Simulation summary

rhombohedral MnTi3Se6 [R-3], (2-1-16) face
functional: r2SCAN meta-GGA
workfunction: 4.75 eV

tetragonal barium triselenide [P-421m]
functional: G₀W₀@r2SCAN
onset energy of fast electron-initiated impact ionization (G0W0): 6.01 eV
one-shot GW band gap adopted for the impact-ionization rate calculation: 2.31 eV
G0W0 onset of fast hole-initiated impact ionisation: 4.2 eV
hot-electron lifetime 15 eV above the conduction band edge (G0W0): 0.59 fs
lab value: band gap 1.6 eV (powder, optical absorption edge)

orthorhombic ordered In0.5Al0.5N [Pmc21]
functional: DD-r2SCANH with spin-orbit coupling
computed band gap: 3.03 eV
lab value: In0.5Al0.5N (alloy, wurtzite, P63mc): optical gap 2.56 eV (film, sputtered on sapphire, degenerate n-type 10^20-10^21 cm-3, Burstein-Moss shifted)

tetragonal HfCuGeAs [P4/nmm], (1 1 0) face
functional: r2SCAN meta-GGA
workfunction: 4.27 eV